At the DFT-PBE level, CuInO [#12] shows a volume of 18.2 Å³ per atom.

At the CHGNet 0.3.0 (machine-learned potential) level, Au₂Mn [#139] (at a pressure of 15 GPa) shows a volume of 15.5 Å³ per atom.

When AgTi (P4/mmm) is measured, the volume is 17.17 Å³/atom (diffraction). According to PET-OMAD-S (machine-learned potential), B11 AgTi has a volume of 16.4 Å³ per atom.

At the DFT-r2SCAN level, BGaAl₂Sb₄ [#8] shows a volume of 26.3 Å³ per atom.

According to PET-OMat-S (machine-learned potential), Al₃InO₆ [#8] (under biaxial strain of -0.75% in the (100) plane) has a volume of 10.8 Å³ per atom.

At the DFT-PBEsol level, SnPbSSe [#160] (under biaxial strain of -1% in the (0001) plane) shows a volume of 25.6 Å³ per atom.

At the DFT-PBE level, IrTl₃F₆ [#225] shows a volume of 20.0 Å³ per atom.

At the PBE+D3(BJ) level, Li2GaAl3 [Pmmm] shows a volume of 16.8 Å³ per atom.

At the MACE-MPA-0 (machine-learned potential) level, AlZnScO₄ [#160] (under biaxial strain of -2% in the (0001) plane) shows a volume of 10.9 Å³ per atom.

According to WC, NbMo₃N₄ [#221] has a volume of 10.2 Å³ per atom.

According to DFT-r2SCAN, Hf2ZrTiO8 [R3m] has a volume of 10.4 Å³ per atom.

At the DFT-r2SCAN level, Zr₂SrBaO₆ [#38] (-2.4% strain applied along the [001] axis) shows a volume of 14.4 Å³ per atom.